First-principles data

cadmium chloride (CdCl2) (space group P-3m1) | SevenNet-0+D3(BJ) (machine-learned potential) | atomic volume: 25.7 Å³ per atom; vs observed: CdCl2 (R-3m): volume 24.94 Å³/atom (diffraction)
In3GaP4 (space group R3m), (11-20) surface, 4.1 Å film | PBE+D3 | ionisation energy: 5.30 eV
B1 magnesium sulfide, (001) surface plane, slab thickness = 15.5 Å | HSE06@PBE | theoretical direct gap Eg,dir: 4.178 eV
TiTaRu2 (space group P4/mmm), (110) surface plane, slab thickness = 4.3 Å | DFT (PBEsol) | work function φ: 4.45 eV